Calculated properties

Within PW91, ordered Hf₀.₇₅Ti₀.₂₅N (space group No. 221) (on the lattice of Hf3ZrN4) is found to have a D(E) averaged from about 0.2 eV below to about 0.2 eV above EF of 0.409 states/eV per atom.
Within revPBE, Ni₂Ge (dinickel germanide) (space group No. 194) is found to have a D(E) averaged from about 0.2 eV below to about 0.2 eV above EF of 0.647 states/eV per atom.
AlSbP₂Br₂ (space group No. 10) (at 4 GPa) was studied in DFT (PBEsol), where its D(E) averaged from about 0.2 eV below to about 0.2 eV above EF equals 0.233 states/eV per atom.
rutile vanadium(IV) oxide (+1.6% biaxial strain in the (001) plane) was studied in WC, where its D(E) averaged from about 0.2 eV below to about 0.2 eV above EF equals 0.502 states/eV per atom, its spin polarization near EF equals 85.85 % and its maximum spin magnetic moment on a single atom equals 0.991 Bohr magnetons.
TiIrCo₂Si₄ (space group No. 6) (at 4 GPa) was studied in DFT (PBE), where its D(E) averaged from about 0.2 eV below to about 0.2 eV above EF equals 0.692 states/eV per atom.
CrSb₂ (chromium diantimonide) (space group No. 58) (on the lattice of NiSb2) was studied in TPSS, where its D(E) averaged from about 0.2 eV below to about 0.2 eV above EF equals 0.582 states/eV per atom, its spin polarization near EF equals 14.92 % and its maximum spin magnetic moment on a single atom equals 2.657 Bohr magnetons. Experiment gives unstrained CrSb2 (Pnnm) an ordered moment of 1.94 μB (for Cr, by neutron diffraction).
Mo (molybdenum) (space group No. 229) was studied in WC, where its D(E) averaged from about 0.2 eV below to about 0.2 eV above EF equals 0.615 states/eV per atom and its mean magnitude of the group velocity on the Fermi surface equals 8.076 10⁵ m/s.
Within TPSS, CeBiSe₂Cl₂ (space group No. 99) is found to have a D(E) averaged from about 0.2 eV below to about 0.2 eV above EF of 1.252 states/eV per atom, a spin polarization near EF of 88.89 % and a maximum spin magnetic moment on a single atom of 0.858 Bohr magnetons.
La₂Mn₂N₃Cl₃ (space group No. 187) (on the lattice of In2Mn2N3Cl3) was studied in DFT (PBE), where its D(E) averaged from about 0.2 eV below to about 0.2 eV above EF equals 0.209 states/eV per atom, its spin polarization near EF equals 69.05 % and its maximum spin magnetic moment on a single atom equals 3.474 Bohr magnetons.
Within LDA+SOC, TaTiC2 (space group P4/mmm) (at 5 GPa) is found to have a D(E) averaged from about 0.2 eV below to about 0.2 eV above EF of 0.300 states/eV per atom and a mean magnitude of the group velocity on the Fermi surface of 6.824 10⁵ m/s.
Within DFT (PBEsol), PtPd₂NiSi₄ (space group No. 6) (+3% uniaxial strain along [010], other dimensions held) is found to have a D(E) averaged from about 0.2 eV below to about 0.2 eV above EF of 0.268 states/eV per atom, a strain-induced change in total energy of 8.451 meV per atom and an applied uniaxial stress (σ > 0 for tension) of 6.406 GPa.
VMoN₂ (space group No. 164) was studied in DFT (PBEsol), where its D(E) averaged from about 0.2 eV below to about 0.2 eV above EF equals 0.469 states/eV per atom and its mean magnitude of the group velocity on the Fermi surface equals 4.967 10⁵ m/s.